Computed values

Within rSCAN, NaLi2LaSb2 (P-3m1) is found to have a V/N of 24.7 Å^3/atom.
hexagonal tantalum silicide (Ta2Si) (P63/mmc, No. 194) was studied in vdW-DF3-opt2, where its enthalpy of formation equals -0.20 eV per atom. Experimentally, Ta2Si (I4/mcm) has a formation enthalpy of -30 kcal/mol (298 K).
ZrAgGa (I4mm) was studied in DFT (LDA), where its V/N equals 17.0 Å^3/atom.
Within DFT-PBEsol, orthorhombic Nb2WCN2 (Amm2, No. 38) (remark: without LO-TO splitting) is found to have a highest optical phonon frequency at Γ of 651 cm-1.
cubic CdO2 (Pa-3, No. 205) was studied in DFT-r2SCAN, where its V/N equals 12.6 Å^3/atom.
Within MS1, Zr2MoB6 (P6/mmm) is found to have an enthalpy of formation of -0.73 eV per atom.
Within evGW@r2SCAN, HfSe2Br2 (C2/m) (remark: doubtful: the step to a band edge, which was taken from another method's bands, may not hold here) is found to have a calculated energy band gap of 3.16 eV.
Within DFT-r2SCAN, B2 GaCo (Pm-3m, No. 221) (at 6 GPa) (remark: without LO-TO splitting) is found to have a highest optical phonon frequency at Γ of 260 cm-1.
monoclinic titanium tantalum nitride (Ti2Ta4N3) (Cm, No. 8) was studied in DFT-HSE06, where its calculated energy band gap equals 0.00 eV.
orthorhombic manganese iron boride (MnFeB2) (Amm2, No. 38) (+4.5% biaxial strain in the (001) plane) was studied in DFT-HSE06, where its V/N equals 9.2 Å^3/atom.
Within PET-OMat-S (machine-learned potential), tetragonal yttrium copper silicide (YCu4Si2) (I4/mmm, No. 139) is found to have a lowest zone-centre optic mode frequency (negative when imaginary) of 24.45 cm-1.
monoclinic Sn2HfGeO8 (C2/m, No. 12) was studied in HSE06+BSE, where its n_BSE(589 nm) equals 2.062.
Within DFT-r2SCAN, rhombohedral francium potassium bromide (FrKBr2) (R-3m, No. 166) (on the lattice of FrKCl2) is found to have a low-frequency dielectric constant of 4.5.
HfO2 (Pca21) (at 5 GPa) was studied in PET-OMAD-S+D3(BJ) (machine-learned potential), where its V/N equals 10.5 Å^3/atom. In the lab, HfO2 (P21/c) at ambient pressure shows a volume of 11.53 Å³/atom (diffraction).
hexagonal intermetallic Mg3Ir2PtIn3 (P-62m, No. 189) was studied in r2SCAN+SOC, where its V/N equals 17.7 Å^3/atom.
Within WC, orthorhombic FeCu2SiSe4 (Fmm2, No. 42) is found to have a largest local spin magnetic moment μ_spin of 2.947 Bohr magnetons.